DFT results

hexagonal rubidium chloride in P63/mmc | DFT (r2SCAN) | formation energy from the elements: -2.20 eV atom⁻¹ [measured: RbCl (Fm-3m): formation enthalpy -430.5 kJ/mol (298 K, thermochemical table)]
orthorhombic NdMnB4 (neodymium manganese boride) in Pbam | DFT (r2SCAN) | formation energy from the elements: -0.52 eV atom⁻¹
tetragonal Ga4GeN5 in I-4 | r²SCAN+rVV10 | formation energy from the elements: -0.43 eV atom⁻¹
GaI in Cmcm | r²SCAN+rVV10 | formation energy from the elements: -0.29 eV atom⁻¹
orthorhombic Na2NiO2 (sodium nickel oxide) in Immm | r²SCAN+U | formation energy from the elements: -1.34 eV atom⁻¹
hexagonal Zr2TiO3 (zirconium titanium oxide) in P-6 | DFT (r2SCAN) | formation energy from the elements: -2.83 eV atom⁻¹
rhombohedral MgBe2AlN3 (magnesium beryllium aluminum nitride) in R3m | hybrid DFT (HSE06) | formation energy from the elements: -1.16 eV atom⁻¹
tetragonal Sc3FeCo8Al4 intermetallic in I4/mmm | DFT-PBEsol | formation energy from the elements: -0.46 eV atom⁻¹
orthorhombic LiMgCoNiGe2 in Pmm2 | DFT (r2SCAN) | formation energy from the elements: -0.28 eV atom⁻¹
rock-salt InN in Fm-3m | hybrid DFT (HSE06) | formation energy from the elements: 0.28 eV atom⁻¹ [measured: InN (wurtzite, P63mc): formation enthalpy -21 kJ/mol (298 K)]
rhombohedral RbBiNb4O12 (rubidium bismuth niobium oxide) in R3 | DFT (r2SCAN) | formation energy from the elements: -2.58 eV atom⁻¹
tetragonal W3B4 (tungsten boride) in P-4m2 | DFT (r2SCAN) | formation energy from the elements: -0.24 eV atom⁻¹
orthorhombic Ni4GaGe3 (nickel gallium germanide) in Pmc21 | DFT (r2SCAN) | formation energy from the elements: -0.28 eV atom⁻¹
cubic zinc(II) fluoride in Pa-3 | DFT (r2SCAN) | formation energy from the elements: -2.56 eV atom⁻¹ [measured: ZnF2 (P42/mnm): formation enthalpy -764.4 kJ/mol (298 K, fluorine bomb calorimetry)]
triclinic Ga2Al3SeI9 in P1 | DFT (r2SCAN) | formation energy from the elements: -0.69 eV atom⁻¹
tetragonal Bi4Ta6Nb14O13 (bismuth tantalum niobium oxide) in P4/mmm | DFT (r2SCAN) | formation energy from the elements: -1.46 eV atom⁻¹
LaAcO2Te in P3m1 | r²SCAN+rVV10 | formation energy from the elements: -3.20 eV atom⁻¹
monoclinic GaAl7Te12 (gallium aluminum telluride) in Pm | r²SCAN+rVV10 | formation energy from the elements: -0.50 eV atom⁻¹
MoTeSe in P63mc | optB86b-vdW | formation energy from the elements: -0.45 eV atom⁻¹
hexagonal Cs4Cu6O5 (cesium copper oxide) in P-62c | r²SCAN+U | formation energy from the elements: -1.00 eV atom⁻¹
trigonal PrZn2N2 (praseodymium zinc nitride) in P-3m1 | DFT-PBEsol | formation energy from the elements: -0.38 eV atom⁻¹
tetragonal Ge5Te4I in I4/mmm | r²SCAN+rVV10 | formation energy from the elements: 0.06 eV atom⁻¹
orthorhombic Cu3AgBe2 intermetallic in Imm2 | DFT (r2SCAN) | formation energy from the elements: 0.03 eV atom⁻¹
orthorhombic GaAl6 intermetallic in Pbcm | DFT (r2SCAN) | formation energy from the elements: 0.13 eV atom⁻¹